We ran GGA-PBEsol on cubic MoTcW$_2$ (Fm$\bar{3}$m, no. 225) and found that its volume is 15.2 Å³/atom.
We ran optB88-vdW on B3AsSe2 (R3m) and found that its volume is 15.8 Å³/atom.
When tetragonal HgTe$_2$Zn (I$\bar{4}$2d, no. 122) is calculated with HSE, the volume is 31.9 Å³/atom.
When Zr3C2O2 (R-3m) is calculated with r²SCAN, the volume is 12.4 Å³/atom.
When BeBPS (R3m) is calculated with HSE, the volume is 12.9 Å³/atom.
We ran HSE on rhombohedral Mg$_2$O$_9$SnTa$_2$ (R$\bar{3}$c, no. 167) and found that its volume is 11.3 Å³/atom.
When PbTe3 (P4/mmm) is calculated with r²SCAN+rVV10, the volume is 33.1 Å³/atom.
When hexagonal B$_2$Ba$_3$O$_{12}$Ti$_3$ (P$\bar{6}$2m, no. 189) is calculated with HSE, the volume is 12.7 Å³/atom. In the lab, it shows a volume of 13.03 Å³/atom (diffraction).
When tetragonal Ag$_2$AlInTe$_4$ (I$\bar{4}$, no. 82) is calculated with r²SCAN, the volume is 32.4 Å³/atom.
When monoclinic FeO$_{16}$SbTi$_6$ (C2/m, no. 12) is calculated with r²SCAN+U, the volume is 10.6 Å³/atom.
When MnRhO4 (I41md) is calculated with r²SCAN+U, the volume is 9.9 Å³/atom.
When orthorhombic AgAlMg$_2$S$_4$ (Pmn2$_1$, no. 31) is calculated with HSE06+D3, the volume is 21.3 Å³/atom.
We ran r²SCANh on triclinic MgGa(CN$_2$)$_2$(OH) (P1, no. 1) and found that its volume is 12.5 Å³/atom.
We ran r²SCAN+rVV10 on AgBi8Cu7O8S8 (P-4m2) and found that its volume is 16.1 Å³/atom.
We ran r²SCAN on orthorhombic LaO$_3$Sc (Imma, no. 74) and found that its volume is 13.3 Å³/atom. In experiments on LaO3Sc (Pnma), the volume is 13.31 Å³/atom (diffraction).
When tetragonal Cu$_2$FeSe$_4$Si (I$\bar{4}$2m, no. 121) is calculated with r²SCAN, the volume is 21.1 Å³/atom.
We ran r²SCAN on tetragonal C$_4$CaLa (I4$_1$/amd, no. 141) and found that its volume is 16.5 Å³/atom.
When GeSbSe (P-3m1) is calculated with r²SCAN+rVV10, the volume is 27.8 Å³/atom.
When BiCrO3 (C2/c) is calculated with r²SCAN+U, the volume is 11.9 Å³/atom. Measurements on it find a volume of 11.77 Å³/atom (50 K, diffraction).
When Ga4Al5BiSb6As2 (P1) is calculated with r²SCAN, the volume is 27.9 Å³/atom.
We ran vdW-DF-cx on trigonal GeMoSe$_4$ (P$\bar{3}$m1, no. 164) and found that its volume is 21.2 Å³/atom.
When VRuIr6 (Fm-3m) is calculated with r²SCAN, the volume is 13.9 Å³/atom.
When monoclinic C$_2$LiMgO$_3$TaTi$_2$ (P2$_1$/m, no. 11) is calculated with r²SCAN, the volume is 10.0 Å³/atom.
When triclinic Al$_2$Fe$_2$OsSi$_3$ (P$\bar{1}$, no. 2) is calculated with r²SCAN, the volume is 12.8 Å³/atom.
When Ag4MgCdGe2Te8 (P-4) is calculated with r²SCAN, the volume is 32.1 Å³/atom.
When reidite-type HfO$_4$Si is calculated with r²SCAN, the volume is 9.7 Å³/atom. Experiment gives HfO4Si (I41/amd) a volume of 10.73 Å³/atom (diffraction).
When tetragonal NdSeTe (P4/nmm, no. 129) is calculated with r²SCAN+rVV10, the volume is 27.6 Å³/atom.
We ran r²SCAN+U on monoclinic CeO$_8$SrV$_2$ (P2$_1$/c, no. 14) and found that its volume is 13.4 Å³/atom.
When ZrV2O7 (C2/c) is calculated with r²SCAN, the volume is 20.2 Å³/atom.
When tetragonal Hf$_5$N$_8$Sc$_2$ (I4/mmm, no. 139) is calculated with GGA-PBEsol, the volume is 11.9 Å³/atom.
When rhombohedral B$_6$O$_{12}$W (R$\bar{3}$, no. 148) is calculated with r²SCAN, the volume is 10.6 Å³/atom.
When monoclinic C$_4$NbTi$_2$W (P2/m, no. 10) is calculated with r²SCAN, the volume is 10.4 Å³/atom.